Compound & Symmetry & Method & Formation energy [eV per atom] & experimental value \\
\hline
strontium gallate & P2_1/c & LDA & -2.5 & - \\
trigonal strontium digermanide & - & BLYP & -0.5 & - \\
L21 AlTaNi2 & - & vdW-DF-cx & -0.5 & - \\
BaFeF4 & Cmc21 & HSE06 & -3.3 & - \\
calcium titanium silicate & C2/c & MS2 & -3.1 & CaTiSiO5 (sphene): formation enthalpy -2603.3 kJ/mol, or -3.3727 eV/atom (298 K) \\
η-Ni3Ti & - & PBEsol & -0.5 & formation enthalpy -140 kJ/mol (D024) \\
Ba2TbNbO6 & I4/m & LDA & -3.5 & - \\
CrLiGe2O6 pyroxene & - & rVV10 & -1.9 & - \\
rubidium metaborate & R-3c & r2SCAN+rVV10 & -2.5 & formation enthalpy -971 kJ/mol (298 K) \\
cubic Laves phase Cu2Mg & - & BLYP & -0.2 & formation enthalpy -35 kJ/mol (by solution calorimetry in liquid aluminium) \\
AgCs2F4 & Cmce & PBEsol & -2.1 & - \\
L21 SnNbNi2 & - & r2SCAN, corrected for spin-orbit coupling & -0.2 & - \\